Computed values

Q: What does DFT-r2SCAN give for Cd5S4Se (space group Cm) ((010) biaxial strain, ε = +3%)?
A: The volume is 26.9 Å³ per atom.

Task: estimate the RPBE result for HfWO4 (space group Pnc2).
Answer: volume 12.2 Å³ per atom

Task: estimate the revPBE result for Ta (space group Fm-3m).
Answer: volume 19.1 Å³ per atom
Measurements on Ta (P-421m) find a volume of 18.41 Å³/atom (diffraction).

Q: What does SevenNet-0 (machine-learned potential) give for Ni3PtGe2Si2 (space group Pm)?
A: The volume is 13.7 Å³ per atom.

Task: estimate the DFT-PBEsol result for Al2B4N3P3 (space group Cm).
Answer: volume 10.4 Å³ per atom

Task: estimate the PET-OMat-S (machine-learned potential) result for Ni4CdMgO8 (space group I-4m2).
Answer: volume 10.9 Å³ per atom

Q: What does DFT-PBE give for Al5CuW2 (space group P4/mmm) (uniaxially strained by +1.6% along [100])?
A: The volume is 14.9 Å³ per atom.

Task: estimate the PET-OMAD-S (machine-learned potential) result for LiInH2F2 (space group R3m).
Answer: volume 11.1 Å³ per atom